Calculated properties

| compound | symmetry | case | method | remark | atomic volume [Å³ per atom] | expt. |
|---|---|---|---|---|---|---|
| KLaHf2O6 | Fm-3m | at 9 GPa | MACE-MPA-0 (machine-learned potential) | - | 13 | - |
| Mg3Zn4O7 | R3m | -1% biaxial strain in the (11-20) plane | GGA-PBE | - | 12 | - |
| InGaAsBi | Pmm2 | - | RPBE | - | 33 | - |
| TaNb3P4 | C2 | -1.5% uniaxial strain along [100] | r2SCAN+rVV10 | - | 16 | - |
| P2O3 | Fd-3m | - | r2SCAN+D3(BJ) | - | 16 | P2O3 (P21/m): volume 16.60 Å³/atom (diffraction) |
| LaBi2 | Cmce | -1% biaxial strain in the (010) plane | PET-OMat-S (machine-learned potential) | - | 33 | - |
| Ca2ScVO6 | P21/c | - | GGA-PBE | - | 12 | - |
| lutetium orthotantalate (LuTaO4) | P2/c | -1.5% uniaxial strain along [100] | GGA-PBE | doubtful: this method may have relaxed the cell to another structure than the given one | 13 | unstrained LuTaO4 (P2/c): volume 11.92 Å³/atom (diffraction) |
| rutile germanium(IV) oxide | P4_2/mnm | - | CHGNet 0.3.0 (machine-learned potential) | - | 10 | volume 9.21 Å³/atom (diffraction) |
| AgCuCoSn | R3m | - | GGA-PBEsol | - | 15 | - |
| CdIn2GeO6 | P-6m2 | at 8 GPa | GGA-PBE | - | 13 | - |
| Sc3GaN4 | P21/m | - | GGA-PBEsol | - | 11 | - |
| Ga3AlN4 | Cm | - | GGA-PBEsol | - | 11 | - |
| GaAlN2 | P3m1 | - | PBE+D3 | - | 11 | - |
| VNbC2 | P-6m2 | - | MACE-MPA-0 (machine-learned potential) | - | 10 | - |
| Ag3Cu3Bi2 | Pmm2 | +1.5% biaxial strain in the (001) plane | vdW-DF-cx | - | 18 | - |
| cubic yttrium sesquioxide | - | - | MACE-MPA-0 (machine-learned potential) | - | 15 | volume 14.89 Å³/atom (diffraction) |
| Ge5Si | P-3m1 | -1% biaxial strain in the (0001) plane | SCAN | - | 22 | - |
| ZrTa4C5 | C2/m | - | GGA-PBE | - | 12 | - |
| β-lithium aluminide | Fd-3m | at 12 GPa | r²SCAN | - | 13 | - |
| IrNi3Ge2Si2 | Pm | +1% biaxial strain in the (001) plane | GGA-PBE | - | 14 | - |
| SiSSe | P3m1 | - | rVV10 | - | 20 | - |
| WMo | Cmme | -0.75% biaxial strain in the (001) plane | GGA-PBEsol | - | 15 | - |
| PbHgSeTe | R3m | - | GGA-PBEsol | - | 37 | - |